DFT results

MS2 predicts that TiZnAl (space group P-6m2) has a cell volume per atom of 15.2 Å³/atom.
PET-OMat-S (machine-learned potential) gives ZrAuGa (space group P6₃/mmc) a cell volume per atom of 18.3 Å³/atom.
PET-MAD-S 1.6 (machine-learned potential) predicts that BeSe (space group P4₂/mnm) (under uniaxial strain of -2% in the [001] direction) has a cell volume per atom of 17.8 Å³/atom.
PET-OMAD-S (machine-learned potential) gives Hf₃ZrCN₃ (space group Pm-3m) a cell volume per atom of 11.7 Å³/atom.
HSE predicts that ScCuIn (space group P63/mmc) has a cell volume per atom of 19.0 Å³/atom.
r²SCAN+rVV10 predicts that Zn₄TeS₃ (space group Pm) has a cell volume per atom of 22.0 Å³/atom.
GGA-PBEsol gives Mg₃Zn₂Te₅ (space group I-4m2) a cell volume per atom of 31.1 Å³/atom.
MACE-MPA-0 (machine-learned potential) predicts that HfZr₂SiO₈ (space group I-42m) has a cell volume per atom of 11.0 Å³/atom.
PET-MAD-S 1.6 (machine-learned potential) gives CaO2 (space group Immm) a cell volume per atom of 12.7 Å³/atom.
GGA-PBEsol predicts that MgLaPd2Ge2 (space group P-3m1) has a cell volume per atom of 19.0 Å³/atom.
HSE predicts that Ba₉TeSe₂ (space group C2/m) has a cell volume per atom of 55.6 Å³/atom.
r²SCAN gives Ni₅PtCu₄Ga₂ (space group C2/m) a cell volume per atom of 11.7 Å³/atom.
revTPSS gives BaScSi (space group P4/nmm) a cell volume per atom of 28.6 Å³/atom.
GGA-PBEsol gives KSrIrH6 (space group F-43m) a cell volume per atom of 12.6 Å³/atom.
GGA-PBEsol gives NaAg3SnSe4 (space group P-43m) a cell volume per atom of 28.6 Å³/atom.
r²SCAN gives Ba2CaH6 (space group Fm-3m) a cell volume per atom of 17.1 Å³/atom.
r²SCAN+rVV10 predicts that NiSn₂ (space group I4/mcm) has a cell volume per atom of 18.5 Å³/atom.
r²SCAN+rVV10 predicts that LiGeAs (space group R-3m) has a cell volume per atom of 18.7 Å³/atom.
r²SCANh+SOC predicts that CdZn₄Se₄Te (space group R3m) (at a pressure of 0.5 GPa) has a cell volume per atom of 24.7 Å³/atom.
PET-OMAD-S (machine-learned potential) gives TaZrMoP₃ (space group R3) a cell volume per atom of 15.8 Å³/atom.
SCAN gives InGaMo₂O₈ (space group P-3m1) a cell volume per atom of 16.4 Å³/atom.
HSE12s gives Cs₂RbKF₄ (space group P2/m) a cell volume per atom of 24.0 Å³/atom.
GGA-PBEsol predicts that BiCrO₃ (space group R-3c) (remark: not the ground state) has a cell volume per atom of 11.4 Å³/atom. In experiments on BiCrO3 (C2/c), the volume is 11.77 Å³/atom (80 K, diffraction).
rigid-ion Morse (force field) predicts that SrAl₂O₄ (space group P2₁/m) has a cell volume per atom of 11.1 Å³/atom. Measurements on SrAl2O4 (P21) find a volume of 13.71 Å³/atom (diffraction).
r²SCAN gives Cd₄MgS₅ (space group I-4m2) a cell volume per atom of 24.8 Å³/atom.
vdW-DF-cx gives Ba2AlTaO6 (space group Fm-3m) (at 10 GPa) a cell volume per atom of 12.1 Å³/atom.
r²SCAN gives Lu₄CS₂ (space group Cmmm) a cell volume per atom of 20.5 Å³/atom.
PET-OMat-S (machine-learned potential) gives Hf₃ZrGe₄Sb₄ (space group I4mm) a cell volume per atom of 21.1 Å³/atom.
HSE predicts that ZrCoNiZn (space group F-43m) (under uniaxial strain of +0.5% in the [111] direction) has a cell volume per atom of 13.7 Å³/atom.
MACE-MPA-0 (machine-learned potential) gives AgZn₂GaTe₄ (space group I-42m) a cell volume per atom of 30.8 Å³/atom.
SevenNet-l3i5 (machine-learned potential) predicts that NiAu₄Cu (space group P4/mmm) has a cell volume per atom of 16.0 Å³/atom.
PET-OMAD-S (machine-learned potential) gives Cs₃RbSe₂ (space group P-4m2) a cell volume per atom of 46.1 Å³/atom.